Computed values

Ir3Pd2Ni3Si4 (Pm, no. 6); r²SCAN (remark: doubtful: it includes the strain energy of another functional's geometry); formation energy from the elements -0.51 eV/atom
In5GaAl3Sb3As6 (P31m); GGA-PBEsol; formation energy from the elements -0.17 eV/atom
Mg5HgSTe2Se3 (Cm, no. 8); MACE-MPA-0 (machine-learned potential); formation energy from the elements -0.98 eV/atom
Ta5NbCN2 (P1, no. 1); GGA-PBE; formation energy from the elements -0.84 eV/atom
Ga8Te3Se3S2 (Pm, no. 6); PBE+D3(BJ); formation energy from the elements -0.48 eV/atom
YLuNb2O8 (P1); GGA-PBE; formation energy from the elements -3.13 eV/atom
Al4AsSb3 (R3m, no. 160); PBE+D3(BJ) (remark: doubtful: it includes the strain energy of another functional's geometry); formation energy from the elements -0.13 eV/atom
γ-aluminium hydride; LDA (remark: doubtful: it includes the strain energy of another functional's geometry); formation energy from the elements -0.15 eV/atom [observed: formation enthalpy -7.1 kJ/mol (powder, DSC)]
tetragonal BiOI (P4/nmm), sheet, 1 layer; MACE-MPA-0 (machine-learned potential) (remark: doubtful: it includes the strain energy of another functional's geometry); formation energy from the elements -1.16 eV/atom
Sb2SeSTe (P2/m); PET-MAD-S 1.6+D3(BJ) (machine-learned potential); formation energy from the elements -0.20 eV/atom
AlInGaSb3 (P1, no. 1); GGA-PBE; formation energy from the elements -0.13 eV/atom
In2GaAl3P6 (P31m, no. 157); TPSS (remark: doubtful: it includes the strain energy of another functional's geometry); formation energy from the elements -0.44 eV/atom
Sr4Ti2TaNbO12 (I4/mmm, no. 139); MACE-MPA-0 (machine-learned potential); formation energy from the elements -3.16 eV/atom
trisodium nitride (P6/mmm, no. 191); RPBE+D3 (remark: doubtful: it includes the strain energy of another functional's geometry); formation energy from the elements 0.28 eV/atom
Nb3CN2 (P-6m2, no. 187); GGA-PBE; formation energy from the elements -0.88 eV/atom
SrInAs (P3m1, no. 156); LDA (remark: doubtful: it includes the strain energy of another functional's geometry); formation energy from the elements -0.73 eV/atom
CuNbO3 (R-3c, no. 167); GGA-PBEsol; formation energy from the elements -1.95 eV/atom
Mg4SnGeO4Se4 (Cm, no. 8); GGA-PBE (remark: doubtful: it includes the strain energy of another functional's geometry); formation energy from the elements -1.41 eV/atom
In2Ga2AlP5 (Cm); GGA-PBEsol; formation energy from the elements -0.34 eV/atom
CaCd3 (Pm-3m, no. 221); PET-OMat-S (machine-learned potential); formation energy from the elements -0.24 eV/atom [observed: CaCd3 (phase not stated): formation enthalpy -30 kcal/mol (298 K)]
Ga3AlAs2Bi2 (Cm, no. 8); PET-MAD-S 1.6+D3(BJ) (machine-learned potential); formation energy from the elements -0.19 eV/atom
Ba2TiSnO6 (Fm-3m, no. 225); MS2; formation energy from the elements -2.91 eV/atom
WMoS3Te (Pmn21, no. 31), ultrathin sheet, 1-layer; vdW-DF2 (remark: doubtful: it includes the strain energy of another functional's geometry); formation energy from the elements -0.50 eV/atom
CoPtGeSi (Pmn21); r²SCAN; formation energy from the elements -0.43 eV/atom
TiPtSe4 (C2/m, no. 12); vdW-DF2 (remark: doubtful: it includes the strain energy of another functional's geometry); formation energy from the elements -0.51 eV/atom
Li2MgZrO4 (I-4m2, no. 119); r2SCAN+D3(BJ)-ATM; formation energy from the elements -2.99 eV/atom
TaNbN (P3m1, no. 156); GGA-PBEsol; formation energy from the elements -0.97 eV/atom
PdAsBr (P212121, no. 19); PET-MAD-S 1.6 (machine-learned potential); formation energy from the elements -0.26 eV/atom
eta-MgZn2 (P63/mmc); GGA-PBEsol; formation energy from the elements -0.14 eV/atom [observed: formation enthalpy -32.7 kJ/mol (MgZn2 type (C14), 298 K)]
Ba2PbHfO6 (Fm-3m, no. 225); GGA-PBEsol; formation energy from the elements -2.67 eV/atom
Mo2Se3S, sheet; LDA; formation energy from the elements -0.79 eV/atom
cadmium gallium oxide (R3m, no. 160); WC (remark: doubtful: it includes the strain energy of another functional's geometry); formation energy from the elements -1.64 eV/atom [observed: CdGa2O4 (Fd-3m): formation enthalpy -1356 kJ/mol (298 K, Kubaschewski's thermochemical tables)]